First-principles data

4H-Ge was studied in PBE, where its elastic constant C44 equals 37.11 GPa, its Poisson's ratio (Hill average) equals 0.209, its Vickers hardness (empirical estimate) equals 6.471 GPa, its longitudinal speed of sound in a polycrystal equals 4.821 km/s, its transverse speed of sound in a polycrystal equals 2.924 km/s and its elastic Debye temperature equals 333.2 K. Experimentally, Ge (Fd-3m) has a microindentation hardness of 800 kgf/mm² (single crystal), a longitudinal speed of sound of 5400 m/s (low frequency), a transverse speed of sound of 3.1 km/s (293 K) and a Debye temperature of 374 K (compiled low-temperature limit). Experimentally, Ge (diamond cubic, Fd-3m) has a Poisson's ratio of 0.278 (125 to 375 K).

Within PBE, CrW3C2N2 (Fmm2) (+1.2% biaxial strain parallel to (001)) is found to have a volume of 10.0 Å³/atom.

Within PBE+D3(BJ), BiAsPI (P3m1) is found to have a density of 6.971 g/cm³, a mean distance to the nearest neighbour of 2.823 Å, a lattice constant a of 3.841 Å, a lattice constant c of 24.71 Å and a mean distance from the As site to its first shell of neighbours of 2.648 Å.

8H-ZnS (P63mc) (+3% uniaxial strain along [0001]) was studied in PBE, where its energy relative to the unstrained cell equals 6.360 meV/atom and its uniaxial stress, positive in tension equals 3.372 GPa.

Within PBE0, CdHgTe2 (P-4m2) is found to have a calculated smallest direct gap of 1.114 eV.

Within LDA, Pb2FeCoO6 (Fm-3m) (P = 8 GPa) is found to have a density of states within about 0.2 eV of the Fermi level of 0.627 states/eV per atom, a spin polarisation near the Fermi level of -13.74 % and a largest spin moment on one atom of 2.268 μB.

HfMoC2 (P4/mmm) was studied in PET-MAD-S 1.6 (machine-learned potential), where its lowest optical phonon at the zone centre (negative if imaginary) equals 111.1 cm⁻¹.

GeSi7 (R3m) (uniaxial [0001] strain of +1.5%) was studied in GFN1-xTB (tight binding) (remark: doubtful: the gap is so narrow that the bands may be inverted), where its hole mass (harmonic mean over directions) equals 0.293 m_e.